We ran an independent-particle absorption spectrum (r2SCAN, shifted to G0W0's gap) on ordered Sr0.75Ca1.25HfO4 in C2 (gap: G0W0, wavelength: 589, thickness: 500) and found that its calculated absorption onset relative to the band gap is 0.33 eV, its RI at 589 nm is 1.82 and its birefringence Δn at 589 nm is 0.011.
When Pd6LaCa in P4/mmm is calculated with DFT (r2SCAN), the density ρ is 9.51 g cm⁻³, the signed distance to the hull of all other phases (positive above) is 34 meV atom⁻¹, the crystal binding energy relative to isolated atoms is 4.50 eV per atom and the density of states at the Fermi level is 0.42 per eV per atom.
When TiN on 1.8 nm HfO2 and 0.7 nm SiO2, cap plane with 1 Ti, oxygen plane with 3 vacant, contact plane with 4 vacant is calculated with our DFT code (r2SCAN), the Vth is -0.374 V, the log₁₀ of the leakage current density through the gate stack is -1.06 A/cm² and the effective work function is 3.83 eV.
We ran DFT (r2SCAN) on HfO2: monoclinic HfO2 with 2 N and 1 Si added, and 1 Hf and 1 O removed, structure 5d3e6c and found that its net change in energy since the start is -1.13 eV.
When Nb-doped WSe2 (10^19.8 cm⁻³) grown at 600 °C with an anion share of 0.1 is calculated with HSE06 with PBEsol spin-orbit shift, the acceptor ionization energy E_A is 0.139 eV.
When GaN: the GaN(10−10) surface with 1 B and 2 O added, and 1 N removed, structure 700cd1 is calculated with our DFT code (PBEsol), the net change in energy since the start is -0.20 eV.
Experimentally, ZnO (F-43m) has a band gap of 3.27 eV (zinc blende). When ZnO in F-43m is calculated with hybrid DFT (HSE06), the calculated bandgap energy is 2.4 eV.
When the Si–CH2–Si dimer with HO on the left and CH3 on the right at −1% applied strain is calculated with Quantum ESPRESSO (PBE, equivalent core), the left-atom Si 2p core level shift is 1.07 eV and the ΔE_B(Si 2p) of the right atom is 0.65 eV.
We ran HSE06+D3 on CsAs4O6F in C2 and found that its calculated E_g^dir is 2.69 eV and its density ρ is 3.80 g cm⁻³.
When H_i in InNi6Sb in P4/mmm is calculated with DFT (r2SCAN), the binding energy E_b of one inserted H atom is 0.47 eV, the effective volume of one added hydrogen atom is 1.6 Å^3 and the change in total magnetic moment of the cell on adding one H atom is -0.53 Bohr magnetons.
When Pb2TlF7 in C2/m is calculated with r2SCAN+rVV10, the E_f is -2.4 eV per atom.
We ran r2SCAN+rVV10 on BeZnSr2F8 in I-4 and found that its volume is 13 A^3/atom.
When SnSbTe in P3m1 is calculated with r2SCAN+rVV10, the volume is 32 A^3/atom.
We ran DFT (r2SCAN) on Sc2ZnO4 in Fd-3m and found that its low-frequency dielectric constant is 16.
We ran DFT (r2SCAN) on Ba2MgH6 in P-3m1 and found that its volume is 14 A^3/atom.
When CeSrN2 (R-3m) is measured, the volume is 17.00 Å³/atom (diffraction). We ran r2SCAN+rVV10 on CeSrN2 in R-3m and found that its volume is 17 A^3/atom.
When Si: silicon with 1 F, 1 Sb and 1 Si added, structure 2a0006 is calculated with DFT (r2SCAN), the net change in energy since the start is -0.25 eV.
We ran DFT (r2SCAN) on Pb2Pd2Ge in Cmc2_1 and found that its density ρ is 10.77 g cm⁻³, its signed distance to the hull of all other phases (positive above) is 29 meV atom⁻¹, its crystal binding energy relative to isolated atoms is 3.83 eV per atom and its density of states at the Fermi level is 0.42 per eV per atom.
We ran DFT (r2SCAN) on the F/Si3/H slab with a sheet electron concentration of 10¹³ cm⁻² and found that its energy-gap Stark shift is 26 meV, its gate electrode voltage is -0.126 V and its t_CET is 1.85 nm.
When ZrGa2TeO8 in P2 is calculated with DFT (r2SCAN), the E_b (hydrogenic donor) is 38.30 meV, the hydrogenic donor radius is 12.0 angstrom and the effective static dielectric constant seen by a point charge is 15.4.
We ran r2SCAN+rVV10 on the (111) surface plane of Au2ScCa in Fm-3m and found that its specific surface energy is 1.1 J/m².
We ran HSE06+D3 on ordered Sc0.5Ga0.5N in R3m and found that its E_f is -1.1 eV per atom.
When Ac8As8O25 in Pm is calculated with DFT (r2SCAN), the magnetic moment is 0.0 μ_B/atom.
We ran band alignment (HSE06, as a correction to r2SCAN+rVV10) on the (001) surface of Be2InF7 in P21 (against: InP) and found that its electron injection barrier from InP at the most stable face (HSE06) is 0.63 eV, its hole barrier height Φ_h from InP (HSE06, most stable facet) is 6.30 eV and its HSE06 limiting barrier height for carriers from InP is 0.63 eV.